At the DFT (PBEsol) level, Al4AsGaIn3Sb7 (Pm) shows a cell volume per atom of 30.3 Å³/atom.
According to PET-OMat-S (machine-learned potential), chromium silver sulfide (Cr2AgS4) (C2/m) has a cell volume per atom of 18.5 Å³/atom.
According to r2SCAN+SOC, intermetallic Sc2PdAu (P4/mmm) has a cell volume per atom of 18.6 Å³/atom.
At the r2SCAN+D3(BJ)-ATM level, gallium sulfide (GaS) (Cm) shows a cell volume per atom of 21.7 Å³/atom. In the lab, GaS (P63/mmc) shows a volume of 21.57 Å³/atom (diffraction).
At the MACE-MPA-0 (machine-learned potential) level, intermetallic Cu2PdCo4Pt (P4/mmm) shows a cell volume per atom of 12.4 Å³/atom.
According to DFT (PBEsol), VIr2Te6 (C2/m) has a cell volume per atom of 23.9 Å³/atom.
According to r2SCAN meta-GGA, AsLa2P (P4/mmm) has a cell volume per atom of 28.8 Å³/atom.
According to DFT (PBEsol), La4Ru4AlGa (C2) has a cell volume per atom of 21.2 Å³/atom.
At the r2SCAN meta-GGA level, scandium hafnium zirconium nitride (ScHf2Zr3N6) (C2/m) shows a cell volume per atom of 11.8 Å³/atom.
At the r2SCAN meta-GGA level, strontium lanthanum oxide (SrLaO4) (Cm) shows a cell volume per atom of 16.1 Å³/atom.
At the PET-OMat-S (machine-learned potential) level, Sc4TeSe3 (Pm-3m) shows a cell volume per atom of 22.0 Å³/atom.
According to r2SCAN meta-GGA, O3SiZn (Ibam) (remark: doubtful: the cells may differ in a second way, such as a distortion that only some of them made, so their differences needn't come from the stated change) has a cell volume per atom of 14.0 Å³/atom. In experiments on O3SiZn (C2/c), the volume is 11.05 Å³/atom (diffraction).
According to r2SCAN+D3(BJ), vanadium oxide (VO) (P4/nmm) has a cell volume per atom of 8.7 Å³/atom. Measurements on VO (Fm-3m) find a volume of 8.74 Å³/atom (diffraction).
At the r2SCAN meta-GGA level, titanium niobium tantalum carbide (TiNb5Ta2C6) (Amm2) shows a cell volume per atom of 12.4 Å³/atom.
At the r2SCAN meta-GGA level, Al3GaP2Sb2 (Pm) shows a cell volume per atom of 24.6 Å³/atom.
According to DFT-LDA, Ni3Sn-type Pt3U has a cell volume per atom of 16.9 Å³/atom. When it is measured, the volume is 17.62 Å³/atom (diffraction).
At the r2SCAN+D3(BJ) level, cadmium mercury oxide (Cd3HgO4) (Pmmm) shows a cell volume per atom of 13.4 Å³/atom.
According to EAM (force field), intermetallic TiCo4Cu (F-43m) has a cell volume per atom of 12.6 Å³/atom.
At the r2SCAN meta-GGA level, VGa4 (Im-3m) shows a cell volume per atom of 19.1 Å³/atom.
According to HSE06 hybrid DFT, Mg5SSe3Te (Cm) has a cell volume per atom of 20.9 Å³/atom.
According to DFT (PBEsol), intermetallic LaAu2ZnGa (F222) has a cell volume per atom of 20.5 Å³/atom.
At the DFT (PBEsol) level, intermetallic Fe3Pt4Ni2 (C2/m) shows a cell volume per atom of 13.0 Å³/atom.
At the SevenNet-l3i5 (machine-learned potential) level, manganese gallium germanide (Mn4GaGe) (Cmcm) shows a cell volume per atom of 13.5 Å³/atom.
At the r2SCAN meta-GGA level, cesium rhodium nickel sulfide (Cs2Rh2NiS4) (Fmmm) (remark: doubtful) shows a cell volume per atom of 25.7 Å³/atom.
At the SevenNet-0 (machine-learned potential) level, Cd5SeTe7Zn3 (Pmm2) shows a cell volume per atom of 32.8 Å³/atom.
At the PET-OMat-S (machine-learned potential) level, CoPd2Pt2Ni4 (Imm2) shows a cell volume per atom of 13.1 Å³/atom.
According to MACE-MPA-0 (machine-learned potential), intermetallic Ca2MgRh2 (C2/m) has a cell volume per atom of 22.0 Å³/atom.
At the EAM (force field) level, intermetallic Ni7Cu2 (P-62m) shows a cell volume per atom of 11.4 Å³/atom.
At the SevenNet-0+D3(BJ) (machine-learned potential) level, CsSbF4 (C2) shows a cell volume per atom of 21.8 Å³/atom. When CsSbF4 (Pbam) is measured, the volume is 20.03 Å³/atom (diffraction).
According to PET-OMAD-S (machine-learned potential), intermetallic Y3CuAg2 (P4/mmm) has a cell volume per atom of 22.0 Å³/atom.
According to DFT (PBEsol), In8Bi7P (Imm2) has a cell volume per atom of 38.3 Å³/atom.
At the SevenNet-l3i5+D3(BJ) (machine-learned potential) level, Mg2GeSiO6 (P21/c) shows a cell volume per atom of 8.7 Å³/atom.